HSE06 predicts that BeZnTe2 (Pmc21, No. 26) has a volume of 25.5 Å³/atom. r²SCAN+rVV10 gives SnCs2F4 (I4mm, No. 107) a volume of 24.1 Å³/atom. r²SCAN+rVV10 gives half-Heusler IrTaGe a volume of 17.7 Å³/atom. r²SCAN+D4 gives YSF (P213, No. 198) a volume of 18.7 Å³/atom. Experimentally, YSF (P63/mmc) has a volume of 19.88 Å³/atom (diffraction). r²SCAN+rVV10 predicts that marcasite-type NiSe2 (Pnnm, No. 58) has a volume of 18.4 Å³/atom. Measurements on NiSe2 (Pa-3) find a volume of 17.65 Å³/atom (diffraction). r²SCAN+rVV10 predicts that Sr8CN2Te7 (R-3m, No. 166) has a volume of 32.5 Å³/atom. r²SCAN+rVV10 gives SrS2 (I4/mcm, No. 140) a volume of 23.6 Å³/atom. PBE gives CsSrNi4As4 (P4/mmm) a volume of 21.1 Å³/atom. r2SCAN predicts that Pd2RhHf (P4/mmm, No. 123) has a volume of 15.5 Å³/atom. r2SCAN gives Cd3Lu2Gd (Cmmm, No. 65) a volume of 25.0 Å³/atom. r2SCAN predicts that Au3P2 (P6/mmm, No. 191) has a volume of 26.8 Å³/atom. PBEsol predicts that RuThGe2 (Pnma, No. 62) has a volume of 19.3 Å³/atom. r²SCAN+D4 predicts that AlB2N3 (P-62m, No. 189) has a volume of 11.9 Å³/atom. r²SCAN+rVV10 gives Li2PdF4 (I4/m) a volume of 12.4 Å³/atom. PBE predicts that ZnBaGe (P-6m2, No. 187) (without spin polarization) has a volume of 28.1 Å³/atom. Experimentally, ZnBaGe (P63/mmc) has a volume of 27.68 Å³/atom (diffraction). r²SCAN+rVV10 predicts that matlockite-type PbBrF has a volume of 22.0 Å³/atom. Experiment gives it a volume of 22.10 Å³/atom (diffraction). r2SCAN predicts that SmSF (P4/nmm, No. 129) has a volume of 17.2 Å³/atom. In the lab, it shows a volume of 17.18 Å³/atom (diffraction). PBE gives IrSr2 (P-3m1, No. 164) a volume of 38.8 Å³/atom. r2SCAN predicts that Mo2Y3Si3 (P63/mcm, No. 193) has a volume of 19.2 Å³/atom. r2SCAN gives InNiLu (P-62m, No. 189) a volume of 19.0 Å³/atom. r2SCAN gives MgCa2Li4Si2N6 (C2/m, No. 12) a volume of 10.7 Å³/atom. r2SCAN gives HfUN2 (R-3m, No. 166) a volume of 13.1 Å³/atom. vdW-DF3-opt2 gives NeAs4XeO6 (Cm, No. 8) a volume of 20.2 Å³/atom. r2SCAN predicts that PdBa2O3 (Immm, No. 71) has a volume of 17.5 Å³/atom. Experimentally, it has a volume of 17.39 Å³/atom (diffraction). LDA predicts that BiNiEr (F-43m, No. 216) has a volume of 20.5 Å³/atom. r2SCAN predicts that AlScLa2O6 (R-3, No. 148) has a volume of 12.1 Å³/atom. vdW-DF-cx predicts that SnGeO3 (R-3, No. 148) has a volume of 14.8 Å³/atom. r²SCAN+rVV10 gives K6SbCl3 (Pmn21, No. 31) a volume of 37.2 Å³/atom. r²SCAN+rVV10 gives InBeF3 (Pbca, No. 61) a volume of 14.7 Å³/atom. r2SCAN predicts that InPd2Ba2 (C2/c, No. 15) has a volume of 28.3 Å³/atom. r²SCAN+U gives VNaTeO6 (P3, No. 143) a volume of 12.7 Å³/atom. r2SCAN gives La3CuTiS7 (P63) a volume of 23.1 Å³/atom.